Crystal & Symmetry & Case & experiment & Method & Remark & Result \\
\hline
TiSiO4 & Cmmm & neutral Si vacancy, 24-atom cell & - & DFT-PBEsol & doubtful: the moment doesn't fit the electron count, so bands are partly filled on this k-mesh & calculated largest spacing between adjacent energy levels near the Fermi level 1.380 eV; calculated E_LUMO − E_HOMO 0.000 eV \\
tetragonal STO & No. 140 & Sn at the Ti position, on 1 of 8 sublattice sites & undoped SrTiO3 (perovskite, I4/mcm): band gap 3.26 eV (single crystal, 3 K, optical absorption) & vdW-DF & - & calculated largest spacing between adjacent energy levels near the Fermi level 2.082 eV; calculated E_LUMO − E_HOMO 2.082 eV \\
HfSnS4 & Imma & - & - & HSE06@PBE & - & calculated largest spacing between adjacent energy levels near the Fermi level 1.113 eV; calculated E_LUMO − E_HOMO 1.113 eV \\
zinc aluminate spinel & No. 227 & neutral H interstitial defect, 28-atom simulation cell & - & HSE06@PBE & doubtful & calculated largest spacing between adjacent energy levels near the Fermi level 2.026 eV \\
ScInGa2O6 & No. 146 & - & - & RPBE & - & calculated largest spacing between adjacent energy levels near the Fermi level 2.980 eV; calculated E_LUMO − E_HOMO 2.980 eV \\
Cs2FI & No. 127 & - & - & HSE06@PBE & - & calculated largest spacing between adjacent energy levels near the Fermi level 4.114 eV; calculated E_LUMO − E_HOMO 4.114 eV \\
BaNa2S2 & P-3m1 & Se substituting for S, 1 in 12 & - & DFT-r2SCAN & - & calculated largest spacing between adjacent energy levels near the Fermi level 3.500 eV; calculated E_LUMO − E_HOMO 3.500 eV \\
epsilon-molybdenum(VI) oxide & - & - & MoO3 (orthorhombic alpha-MoO3, Pnma): band gap 3.2 eV & HSE06@PBE & - & calculated largest spacing between adjacent energy levels near the Fermi level 3.631 eV; calculated E_LUMO − E_HOMO 3.631 eV \\
ordered SnGe0.5Si1.5N4 & No. 6 & - & - & DFT-PBE & - & calculated largest spacing between adjacent energy levels near the Fermi level 1.854 eV; calculated E_LUMO − E_HOMO 1.854 eV \\
W2Mo2S7Se & Cm & - & - & PBE+D3(BJ) & - & calculated largest spacing between adjacent energy levels near the Fermi level 0.816 eV; calculated E_LUMO − E_HOMO 0.816 eV \\
Sr2GaVO6 & No. 225 & - & - & DFT-PBE & - & calculated largest spacing between adjacent energy levels near the Fermi level 1.469 eV; calculated E_LUMO − E_HOMO 1.469 eV \\
Cd4Zn2SSe5 & No. 156 & Mg at the Zn position (site 2 of 2), on 1 of 6 sublattice sites & - & HSE06@PBE & - & calculated largest spacing between adjacent energy levels near the Fermi level 1.574 eV; calculated E_LUMO − E_HOMO 1.574 eV \\